First-principles data

At the r2SCAN level, tetragonal Ru$_{2}$HfGa [P4/mmm] shows a volume of 15.1 Å³/atom.
According to r2SCAN, triclinic ordered Ga$_{0.5}$Al$_{0.5}$ [P-1] has a volume of 16.6 Å³/atom.
According to r2SCAN, tetragonal Ta$_{4}$CoSi [I422] (remark: metallic, and in good metals electrons carry most of the heat) has an electronic thermal conductivity by Wiedemann Franz at 300 K of 9.3 W/(m K), a bulk over shear modulus of 2.01, a longitudinal sound speed of 5.15 km/s, a transverse sound speed of 2.82 km/s, a mean sound speed of 3.14 km/s, a Debye temperature of 374 K and a minimum lattice thermal conductivity of 0.96 W/(m K). In the lab, Ta4CoSi (P4/mcc) shows a Debye temperature of 346 K (polycrystal, calorimetric, heat capacity at 0.6-10 K).
At the r2SCAN level, hexagonal Ni$_{5}$Si$_{3}$ [P6$_{3}$/mcm] (remark: metallic, and in good metals electrons carry most of the heat) shows a bulk over shear modulus of 2.86, a longitudinal sound speed of 6.25 km/s, a transverse sound speed of 3.05 km/s, a mean sound speed of 3.43 km/s, a Debye temperature of 457 K and a minimum lattice thermal conductivity of 1.4 W/(m K).
According to HSE06, orthorhombic BaCa$_{2}$ZnO$_{4}$ [Cmcm] has a calculated band gap of 4.72 eV.
According to r2SCAN, LaNi5Si3 [Cmcm] has an energy of formation of -0.70 eV/atom.
According to HSE06, monoclinic CuN$_{4}$H$_{12}$I$_{4}$ [C2/m] has a calculated least direct gap of 2.47 eV and a calculated band gap with spin-orbit coupling of 2.35 eV.
According to r2SCAN+U shifted to the HSE06 gap, rhombohedral MnTi$_{2}$(PO$_{4}$)$_{3}$ [R-3c] has a calculated onset above band gap of 0.01 eV, an onset of direct absorption at 10 per μm of 0.46 eV, a direct absorption at 589 nm of 0.00 per μm and an efficiency of an ideal solar cell 0.5 μm thick by direct absorption of 3.0 %.
According to r2SCAN+U, orthorhombic Mn$_{2}$HfTaO$_{8}$ [Cmmm] has a log moment slope with log volume of 0.60 and a hydrostatic bulk modulus of 200 GPa.
According to r2SCAN+rVV10, orthorhombic Ca$_{3}$LaTe$_{4}$ [Cmmm] (remark: metallic, and in good metals electrons carry most of the heat) has a bulk over shear modulus of 1.67, a longitudinal sound speed of 4.09 km/s, a transverse sound speed of 2.36 km/s, a mean sound speed of 2.62 km/s, a Debye temperature of 245 K and a minimum lattice thermal conductivity of 0.48 W/(m K).
At the HSE06 level, orthorhombic lithium orthotantalate [Pmn2$_{1}$] shows a calculated band gap of 7.03 eV. Experiment gives Li3TaO4 (alloy, Fm-3m) a band gap of 4.65 eV.
According to r2SCAN, trigonal SrPdSbO$_{6}$ [P312] has an absorption of a small sphere in water (400 to 700 nm) of 3.2 μm²/μm³ and an absorption of a small sphere in water (700 to 1350 nm) of 5.7 μm²/μm³.
At the r2SCAN+U level, KCoO2 [I-42d] shows a hole mass (in the ab plane) of 5.7 m_e and a hole mass (along c) of 4.7 m_e.
According to r2SCAN, tetragonal Ti$_{2}$CoIr$_{2}$AuAl$_{2}$ [P-4m2] has a mean Bader basin volume (Ti) of 9.1 Å³, a mean Bader basin volume (Co) of 14.6 Å³, a mean Bader basin volume (Ir) of 25.1 Å³, a mean Bader basin volume (Au) of 20.9 Å³ and a mean Bader basin volume (Al) of 5.9 Å³.
At the r2SCAN+rVV10 shifted to the HSE06 gap level, CdHF [Fmmm] shows a refractive index at long wavelengths of 2.19, an electronic permittivity of 4.81, a refractive index at 589 nm of 2.06, a birefringence at long wavelengths of 0.599, a birefringence at 589 nm of 0.368 and an onset of direct absorption at 1 per μm of 0.96 eV.
At the r2SCAN level, CaScTiPt2 [I-4m2] shows a nearest neighbours (Sc–Pt) of 2.62 Å, a nearest neighbours (Ti–Pt) of 2.62 Å and a nearest neighbours (Ca–Pt) of 3.38 Å.
At the r2SCAN level, RbO3 [P21/c] shows a distance to the next valence band of its spin of 0.00 eV.
At the r2SCAN level, tetragonal Pd$_{8}$Bi$_{2}$As [P4/mmm] shows an elastic constant (C11) of 183 GPa, an elastic constant (C12) of 124 GPa, an elastic constant (C13) of 120 GPa, an elastic constant (C33) of 181 GPa, an elastic constant (C44) of 30.8 GPa and an elastic constant (C66) of 15.4 GPa.
At the r2SCAN level, Sc2Ni9Sn [P4/mmm] shows a nearest neighbours (Ni–Ni) of 2.58 Å, a nearest neighbours (Sc–Ni) of 2.59 Å and a nearest neighbours (Ni–Sn) of 2.60 Å.
At the r2SCAN level, Eu2Ir2GeC [Immm] shows an interband ε2 (3 eV) of 7.1 and an interband ε2 (5 eV) of 5.5.
At the r2SCAN level, orthorhombic LaWB$_{4}$ [Pbam] shows a calculated least direct gap of 0.40 eV and a calculated band gap with spin-orbit coupling of 0.33 eV.
At the r2SCAN+rVV10 level, monoclinic CaPb$_{2}$SnBr$_{8}$ [P2/m] shows an electron density of states mass of 1.6 m_e, an effective density of conduction states at 300 K of 4.9e+19 per cm³, a distance to the next conduction band of 0.20 eV, a hole mass of 0.93 m_e, a hole density of states mass of 1.2 m_e and an effective density of valence states at 300 K of 3.2e+19 per cm³.
According to r2SCAN, Sc3CoIr2Sn3 [P-62m] has a volume of 18.1 Å³/atom.
According to r2SCAN, tetragonal Sc$_{4}$Ge$_{2}$C [I4/mmm] has a wavelength (dip in reflectance) of 400 nm and a reflectance (dip in reflectance) of 39 %.